crystal & space group & system & method & remark & result & experiment \\
\hline
6H-silicon carbide & P6$_{3}$mc, hexagonal & gallium atom occupying a silicon lattice site (Ga$_{Si}$) (site 1 of 3), doped with 16.7% gallium & DFT (LDA) & doubtful & net spin magnetic moment per cell 0.123 μB; maximum spin magnetic moment on a single atom 0.049 μB & - \\
sinoite (disilicon dinitride oxide) & - & (110) face, 9.4-Å-thick slab & PBE0 & - & calculated bandgap 5.9 eV & - \\
Lu$_{8}$Te (lutetium telluride) & P-62m, hexagonal & tungsten atom occupying a lutetium lattice site (W$_{Lu}$) (13-fold site), substitution level 1/24 & PET-OMAD-S (machine-learned potential) & - & substitutional energy 2.2 eV & - \\
Na$_{2}$LiGaAs$_{2}$ (sodium lithium gallium arsenide) & Cmce, orthorhombic & germanium atom occupying an arsenic lattice site (Ge$_{As}$) (site 1 of 2), substitution level 1/8 & DFT-HSE06 & doubtful: a missing or small moment may come from starting with too little spin, or none & calculated max. energy gap near E$_{F}$ 0.950 eV; calculated HOMO-LUMO gap 0.000 eV; net spin magnetic moment per cell 0.000 μB; maximum spin magnetic moment on a single atom 0.000 μB & - \\
TiO$_{2}$ (titanium dioxide) & P4$_{2}$/nmc, tetragonal & - & PET-OMat-S+D3(BJ) (machine-learned potential) & - & mean atomic volume 10 Å³ per atom & TiO2 (P42/mnm): volume 10.40 Å³/atom (diffraction) \\
TiSiO$_{4}$ (titanium orthosilicate) & P2, monoclinic & - & DFT-PBE & - & mean atomic volume 17 Å³ per atom & - \\
Mg4ZnO5 & R-3m & - & DFT-PBEsol & - & polycrystalline shear modulus in the Voigt-Reuss-Hill approximation 107.8 GPa; aggregate Young's modulus Y (VRH) 265.7 GPa; elastic stiffness constant C$_{11}$ 327.3 GPa; elastic stiffness constant C$_{12}$ 89.90 GPa & - \\
ordered Mg$_{0.8}$Zn$_{0.2}$S & C2/m, monoclinic & (100) face, 21.2-Å-thick slab & PET-MAD-S 1.6 (machine-learned potential) & - & surface energy γ 1.3 J m⁻² & - \\
tetragonal tungsten disilicide & I4/mmm, tetragonal & (001) face, 11.8-Å-thick slab & MACE-MPA-0 (machine-learned potential) & - & surface energy γ 2.2 J m⁻² & - \\
Si3N4 & - & (0001) film, about 7 Å thick, with Sb for the outermost N & DFT-r2SCAN & - & CBM depth below vacuum 3.7 eV & - \\
ordered HfSe$_{1.5}$Te$_{0.5}$ & P-3m1, trigonal & nitrogen atom occupying a selenium lattice site (N$_{Se}$) (site 1 of 3), doped with 16.7% nitrogen & PBE+D3(BJ) & - & electronic DOS in a window of about ±0.4 eV centered on the Fermi energy 0.392 states/eV per atom & - \\
Si9C & R3m & - & Tersoff (force field) & without LO-TO splitting & ω$_{max}$(Γ) 1117 1/cm & - \\
Pd$_{6}$Ge$_{2}$Si & P3, trigonal & - & DFT-PBEsol & - & a-axis length 6.595 angstrom; unit-cell edge length c 3.473 angstrom & - \\
ordered Hf$_{0.5}$Zr$_{0.5}$O$_{2}$ & I4$_{1}$/a, tetragonal & - & DFT (LDA) & - & calculated direct gap E$_{g}$,dir 4.156 eV & - \\
ordered In$_{0.2}$Al$_{0.8}$Sb & R3m, rhombohedral & (11-20) face, 4.5-Å-thick slab & DFT-PBE & - & IP 5.1 eV & - \\
Mg4I3Br5 & - & S substituting for I (site 2 of 3) in a sheet, 16.7% S & DFT (LDA) & - & net spin magnetic moment per cell 1 μB; maximum spin magnetic moment on a single atom 0.373 μB & - \\